Simulation summary

[SevenNet-l3i5 (machine-learned potential)] NbAlO4 [Cmmm, orthorhombic]: lowest optical phonon frequency at Γ (imaginary shown as negative) = -90.62 cm-1
[MACE-MPA-0 (machine-learned potential)] NiPt3Hf4Ge4 [R3m, rhombohedral]: C44 = 51.52 GPa, ν (Hill average) = 0.344, longitudinal wave speed cL in a polycrystal = 4.450 km s⁻¹, polycrystalline transverse sound velocity = 2.168 km s⁻¹, θD from elastic constants = 272.2 K
[LAK] Cs4PdNiBi4 [C2/m] (remark: doubtful: it includes the strain energy of another functional's geometry): formation enthalpy = -0.35 eV atom⁻¹
[AM05] Hg3ZnCdSeTe4 [Cm], +2.4% biaxial strain in the (010) plane: atomic volume = 33.6 Å³/atom
[GGA-PBEsol] Pb2NiWO6 [Fm-3m], +2% uniaxial strain along [001], other dimensions held: net spin moment = 0.20 μB per atom
[GGA-PBE] Au2K3Rb3O2 [P-4m2, tetragonal], -2.4% uniaxial deformation along [110]: computed lowest direct bandgap = 0.185 eV
[mBJ] TiZnLi2H8 [P-1, triclinic]: direction-averaged hole mass mh (harmonic mean) = 2.108 m_0
[GGA-PBEsol] Cu2SrSb2 [P-3m1, trigonal]: DOS near EF (about ±0.2 eV) = 0.445 states/eV per atom, orientationally averaged unscreened plasma frequency = 4.032 eV, in-plane Drude plasma frequency = 4.149 eV, Drude plasma energy ħω_p along the c axis = 3.787 eV, bulk resistivity × MFP, directional mean = 18.42 10⁻¹⁶ Ω m², product of resistivity and electron mean free path in the ab plane = 17.13 10⁻¹⁶ Ω m²
[PBE+U] NbCoLiO4 [P4322, tetragonal]: net spin moment = 0.00 μB per atom
[r²SCAN] pyrite-type MgTe2 [Pa-3, cubic], ε_biax = +3% in the (111) plane (remark: doubtful): average electron effective mass = 0.61 m_0
[CHGNet 0.3.0 (machine-learned potential)] LiNaSO [P3m1, trigonal], at p = 5 GPa: atomic volume = 14.3 Å³/atom
[SevenNet-0 (machine-learned potential)] MoSi [P213, cubic], +2.4% biaxial strain parallel to (110), zero out-of-plane strain: E_strain = 23.20 meV per atom, half-trace of the in-plane stress tensor (compression negative) = 9.825 GPa
[LDA] SnAgF6 [P-1, triclinic], ε_biax = -1.5% in the (001) plane: lattice parameter along the a axis = 4.815 Å, b-axis lattice constant = 4.935 Å, c = 5.624 Å, ρ_calc = 5.373 g/cc, mean distance to the closest neighbouring atom = 1.985 Å, shortest bond length from Ag to its first coordination sphere = 2.075 Å [lab value: SnAgF6 (P-1): a = 5.204, b = 5.253, c = 5.632 Å (powder, on the paper's own axes)]
[GGA-PBEsol] Ga3InP4 [R3m, rhombohedral], ε_biax = +2.4% in the (11-20) plane: atomic volume = 22.1 Å³/atom
[GGA-PBEsol] Al2NbSbO8 [Cm]: bulk modulus B0 = 178 GPa
[GGA-PBEsol] AlMo [Cmmm, orthorhombic], lattice parameters set to TaAl values: DOS near EF (about ±0.2 eV) = 0.827 states/eV per atom, Fermi velocity averaged over the Fermi surface = 5.624 10⁵ m/s
[CHGNet 0.3.0 (machine-learned potential)] SnK2Cl6 [Fm-3m, cubic], at p = 1 GPa (remark: without LO-TO splitting): maximum zone-center phonon frequency (no LO-TO splitting) = 314 cm-1 [lab value: SnK2Cl6 (Fm-3m) at ambient pressure: highest zone-centre phonon 322 cm⁻¹ (powder, Raman spectroscopy)]
[GGA-PBE] zinc blende GaN, ε_biax = +3% in the (001) plane: E_strain = 15.18 meV per atom, half-trace of the in-plane stress tensor (compression negative) = 6.721 GPa
[LDA] CdMg4O5 [Immm, orthorhombic]: direction-averaged hole mass mh (harmonic mean) = 1.700 m_0
[SCAN] W2TiTa [Pmmm, orthorhombic]: atomic volume = 16.1 Å³/atom
[SevenNet-0 (machine-learned potential)] Sn3La2SrO9 [P-3m1, trigonal] (remark: without LO-TO splitting): maximum zone-center phonon frequency (no LO-TO splitting) = 570 cm-1
[LDA] VNbO4 [Pmma], -3% uniaxial strain along [010]: net spin moment = 0.26 μB per atom
[SevenNet-0 (machine-learned potential)] Zn2MgO3 [P-3m1, trigonal], ε_biax = +4.5% in the (0001) plane: E_strain = 36.34 meV per atom, half-trace of the in-plane stress tensor (compression negative) = 12.71 GPa
[PBE+D3(BJ)] In4Se3S [P3m1]: atomic volume = 28.4 Å³/atom